Computed values

* V3S4 (space group P63/m), +0.8% uniaxial strain along [11-20]: DFT-PBE D(E) averaged from about 0.4 eV below to about 0.4 eV above EF 0.609 states/eV per atom, strain energy per atom 0.365 meV atom⁻¹, stress along the uniaxial loading direction (positive for tension) 0.895 GPa
* Pt2GeSi (space group #11): DFT-PBE volume 16 A^3/atom
* tungsten dinitride (WN2) (space group #194), +2.4% uniaxial strain along [0001]: DFT-PBEsol volume 10 A^3/atom; vs experiment: unstrained WN2 (R-3m): volume 13.18 Å³/atom (diffraction)
* Pd2Ge (space group #194), at 6 GPa: DFT (LDA) computed Eg 0.0 eV
* Ca4SbNbS8 (space group #12): DFT-PBEsol (remark: doubtful: it includes the strain energy of another functional's geometry) heat of formation -1.3 eV atom⁻¹
* indium monoselenide (InSe) (space group #140): SCAN (remark: doubtful: it includes the strain energy of another functional's geometry) heat of formation -0.5 eV atom⁻¹; vs experiment: InSe (phase not stated): formation enthalpy -118 kJ/mol (298.15 K)
* Pb4S3Se (space group R-3m), -0.8% uniaxial strain along [0001]: DFT-PBE volume 28 A^3/atom
* Al2GaInO6 (space group #8), +3% biaxial strain in the (100) plane: MACE-MPA-0 (machine-learned potential) volume 12 A^3/atom
* rock-salt SrO (space group Fm-3m): DFT-PBE computed smallest valence-to-conduction band gap at the same k-point 3.437 eV; vs experiment: smallest direct gap 5.79 eV (at X, at an unstated temperature, by optical measurements, on a single crystal)
* SnAgNaCdSe4 (space group #5), at 2 GPa: DFT (r2SCAN) (remark: doubtful) orientationally averaged effective hole mass (harmonic average) 0.690 m₀
* rhombohedral bismuth ferrite, +3% biaxial strain in the (0001) plane: DFT-PBE volume 13 A^3/atom; vs experiment: unstrained BiFeO3 (R3c): volume 12.40 Å³/atom (10 K, diffraction)
* aluminum (Al): DFT (LDA) D(E) averaged from about 0.2 eV below to about 0.2 eV above EF 0.369 states/eV per atom, average Fermi velocity 15.12 10⁵ m/s, arithmetic mean of the Voigt and Reuss shear moduli 36.31 GPa, modulus of elasticity (Hill average) 95.17 GPa, elastic stiffness c11 129.1 GPa, elastic stiffness c12 61.11 GPa; vs experiment: shear modulus 25.5 GPa (fcc), Young's modulus 70 GPa (thin rod), C11 108.2 GPa (fcc, single crystal, 298 K), C12 62 GPa (fcc)
* SnZnMgSiO6 (space group #146): rigid-ion Morse (force field) bulk modulus K 167 GPa
* Mo3WTe8 (space group #6), +1% uniaxial strain along [010]: PBE+D3(BJ) a-axis lattice constant 6.299 Å, b lattice parameter 3.511 Å, lattice parameter c 13.29 Å, crystal density 8.447 g cm⁻³, mean distance to the closest neighbouring atom 2.735 Å, shortest bond length from Mo to its first coordination sphere 2.699 Å
* rhodium (Rh): DFT (r2SCAN) D(E) averaged from about 0.2 eV below to about 0.2 eV above EF 1.284 states/eV per atom, average Fermi velocity 6.235 10⁵ m/s
* BaCa2Bi2 (space group P-3m1): DFT (LDA) a-axis lattice constant 5.168 Å, lattice parameter c 8.234 Å, crystal density 5.540 g cm⁻³, mean distance to the closest neighbouring atom 3.228 Å